First-principles data

MgZn$_{2}$O$_{3}$ (space group Cc, monoclinic), -4.5% strain applied along the [001] axis by PBEsol -> lattice constant a 9.719 Å, lattice constant b 5.722 Å, lattice constant c 5.865 Å, density 4.813 g/cm³, mean distance to the nearest neighbour 1.962 Å, shortest distance from Zn to its first shell of neighbours 1.963 Å
Ga$_{3}$ScAl$_{2}$N$_{6}$ (space group P31m, trigonal), under biaxial strain of +0.5% in the (0001) plane by PBEsol -> lattice constant a 5.611 Å, lattice constant c 5.086 Å, density 4.695 g/cm³, mean distance to the nearest neighbour 1.932 Å, shortest distance from Al to its first shell of neighbours 1.887 Å, longest distance from Al to its first shell of neighbours 1.903 Å
ordered GaP$_{0.875}$Sb$_{0.125}$ (space group Cm, monoclinic), +3% strain applied along the [010] axis by PBE -> lattice constant a 26.77 Å, lattice constant b 4.061 Å, lattice constant c 6.768 Å, density 4.181 g/cm³, mean distance to the nearest neighbour 2.402 Å, shortest distance from P to its first shell of neighbours 2.341 Å
ZrNbCN (space group R3m), +1% biaxial strain in the (0001) plane by PBEsol -> lattice constant a 3.217 Å, lattice constant c 15.55 Å, density 7.510 g/cm³, mean distance to the nearest neighbour 2.244 Å, shortest distance from Zr to its first shell of neighbours 2.281 Å, longest distance from Zr to its first shell of neighbours 2.302 Å
ordered Zr$_{0.25}$Ti$_{0.75}$Si (space group Pmmm, orthorhombic) by PBEsol -> lattice constant a 3.685 Å, lattice constant b 4.260 Å, lattice constant c 7.641 Å, density 4.806 g/cm³, mean distance to the nearest neighbour 2.631 Å
CuZr (space group Cm, monoclinic), under biaxial strain of -3% in the (010) plane by PBE -> lattice constant a 6.344 Å, lattice constant b 8.534 Å, lattice constant c 5.198 Å, density 7.532 g/cm³, mean distance to the nearest neighbour 2.656 Å, shortest distance from Cu to its first shell of neighbours 2.594 Å; vs experiment: unstrained CuZr (amorphous): density = 7.3 g/cm³
Ba$_{2}$MnVO$_{6}$ (space group Pmm2, orthorhombic), under biaxial strain of +1.5% in the (001) plane by PBEsol -> lattice constant a 3.973 Å, lattice constant b 7.836 Å, lattice constant c 3.943 Å, density 6.446 g/cm³, mean distance to the nearest neighbour 2.056 Å, shortest distance from Mn to its first shell of neighbours 1.953 Å
TiGe (space group P63/mmc), started as P63/mmc by PBEsol -> lattice constant a 4.389 Å, lattice constant c 5.003 Å, density 4.796 g/cm³, mean distance to the nearest neighbour 2.501 Å, shortest distance from Ti to another atom 2.501 Å; vs experiment: TiGe (orthorhombic, Pmm2): density = 5.86 g/cm³
Li2TaNbO6 (space group Amm2) by PBE -> lattice constant a 5.674 Å, lattice constant b 6.635 Å, lattice constant c 7.633 Å, density 4.435 g/cm³, mean distance to the nearest neighbour 1.912 Å
kalsilite (KAlSiO$_{4}$) (space group P6$_{3}$, hexagonal) by PBEsol -> lattice constant a 5.158 Å, lattice constant c 8.807 Å, density 2.588 g/cm³, mean distance to the nearest neighbour 1.832 Å, shortest distance from K to its first shell of neighbours 2.930 Å, longest distance from K to its first shell of neighbours 2.978 Å; vs experiment: a = 5.16, c = 8.69 Å (kalsilite), density = 2.61 g/cm³ (kalsilite)
t-Te by PBE+D3(BJ) -> lattice constant a 4.302 Å, lattice constant c 5.951 Å, density 6.663 g/cm³; vs experiment: a = 4.45 Å (A8, 293 K), density = 6.24 g/cm³ (hexagonal-rhombohedral, metallic)
ZrP$_{2}$ (space group Pnma, orthorhombic) by PBEsol -> lattice constant a 6.419 Å, lattice constant b 3.476 Å, lattice constant c 8.724 Å, density 5.227 g/cm³, mean distance to the nearest neighbour 2.579 Å; vs experiment: a = 6.493, b = 3.512, c = 8.743 Å (distorted PbCl2 type, orthorhombic, Pnma setting, powder XRD, on the paper's own axes), density = 5.098 g/cm³ (X-ray)